First-principles data

indium monoantimonide | r2SCAN+D3(BJ) | mean atomic volume 35 A^3/atom; vs experiment: volume = 33.85 Å³/atom (diffraction)
AlScSb₂ (P3m1), at 4 GPa | GGA-PBE | mean atomic volume 31 A^3/atom
NiCoFe₂ (P6̄m2), +1% biaxial strain in the (11-20) plane | PET-OMat-S (machine-learned potential) | mean atomic volume 10 A^3/atom
Co (Cmcm) | EAM (force field) | mean atomic volume 12 A^3/atom; vs experiment: Co (Fm-3m): volume = 11.17 Å³/atom (diffraction)
Cu₅Li₃ (P3m1) | GGA-PBE | mean atomic volume 13 A^3/atom
CsCrP2Se7 (C2), at 0.5 GPa | GGA-PBE | mean atomic volume 30 A^3/atom
Ru₆MoNb (P4/mmm), +1% biaxial strain in the (001) plane | rev-vdW-DF2 | mean atomic volume 14 A^3/atom
antimony dioxide (Fm3̄m) | GGA-PBE | mean atomic volume 13 A^3/atom; vs experiment: SbO2 (Pna21): volume = 12.90 Å³/atom (diffraction)